First-principles data

| Formula | Space group | System | Theory | Remark | Result | experiment |
|---|---|---|---|---|---|---|
| ordered SnS1.5Te0.5 | C2 | - | r²SCAN | - | average distance between Sn and its 4 nearest neighbours 2.502 angstrom | - |
| ordered GaAs0.5P0.5 | P-4m2 | - | HSE06@PBE | - | calculated energy gap 1.58 eV | GaAs0.5P0.5 (alloy, F-43m): band gap 2.0 eV (300 K) |
| Mg2SnGeO6 | Cm | 1 + 1 superlattice | GGA-PBEsol | - | mean atomic volume 11.8 Å^3/atom | - |
| Mg3AsP | P3m1 | 1 + 1 superlattice | GLLB-SC | - | CBM effective mass 0.35 m0 | - |
| HgMgS2 | P63mc | - | GGA-PBEsol | - | formation energy per atom -0.78 eV/atom | - |
| HfZrCN | P3m1 | 2 + 2 superlattice | GGA-PBEsol | - | mean atomic volume 12.1 Å^3/atom | - |
| BiSbSe3 | - | atomically thin sheet, two layers, parallel, Se over Se | PBE+D3(BJ) | - | bilayer binding energy 0.227 J/m^2 | - |
| platinum(IV) sulfide | - | atomically thin sheet, two layers, turned 180°, S over S | r2SCAN+D3(BJ)+SOC | - | IP 6.35 eV | - |
| SbBiSeTe2 | - | atomically thin sheet, two layers, parallel, Te over Se | r2SCAN+rVV10 | doubtful | electron affinity 4.44 eV | - |
| ordered AlSb0.5As0.5 | P-4m2 | 1 + 1 superlattice | GGA-PBE | - | calculated density 3.886 g/cc; mean NN distance 2.560 angstrom; lattice constant a 4.232 angstrom; c-axis lattice parameter 5.980 angstrom; average distance between As and its 4 nearest neighbours 2.527 angstrom; average distance between Sb and its 4 nearest neighbours 2.658 angstrom | - |
| tungsten disulphide | - | atomically thin sheet, two layers, parallel, S over S | optB88-vdW | - | IP 5.67 eV | - |
| Fe2Co2NiPt | P4mm | 2 + 2 superlattice | GGA-PBEsol | - | magnetization M 1.58 Bohr magnetons per atom | - |
| MoO3 | Pm-3m | - | GGA-PBEsol | doubtful | near-Fermi-level density of states (DOS, window half-width ≈ 0.4 eV) 0.207 states/eV per atom | - |
| HfZrTi2Si4 | Pm | 1 + 1 superlattice | PET-OMat-S (machine-learned potential) | - | incompressibility 145 GPa | - |
| ZnCdSeTe | P-4m2 | 2 + 2 superlattice | Stillinger-Weber (force field) | - | mean atomic volume 28.0 Å^3/atom | - |
| ordered Ga0.5Al0.5P | R3m | - | GGA-PBE | - | mean atomic volume 20.9 Å^3/atom | - |
| BiSbSe2Te | - | atomically thin sheet, two layers, turned 180°, Se over Te | r2SCAN+D3(BJ) | doubtful | IP 5.44 eV | - |
| In2GaAlAs2P2 | Pmm2 | 3 + 3 superlattice | PBE+D3 | - | harmonic average of the effective mass of holes over crystal directions 0.154 m0 | - |
| ScInGaN3 | Imm2 | - | GGA-PBE | - | harmonic average of the effective mass of holes over crystal directions 0.479 m0 | - |
| Ag2MnCoO4 | P-3m1 | 1 + 1 superlattice | WC | - | magnetization M 0.27 Bohr magnetons per atom | - |
| CuIr | P4/mmm | 1 + 1 superlattice | GGA-PBE | - | calculated energy gap 0.00 eV | - |
| Zr2TaNbN4 | Cm | 1 + 1 superlattice | PET-OMAD-S (machine-learned potential) | - | mean atomic volume 11.0 Å^3/atom | - |
| Bi2Te2Se | - | atomically thin sheet | HSE | - | calculated lowest direct bandgap 1.720 eV | - |
| Ni2SnBi | P-3m1 | 2 + 2 superlattice | optB88-vdW | - | near-Fermi-level density of states (DOS, window half-width ≈ 0.4 eV) 0.555 states/eV per atom | - |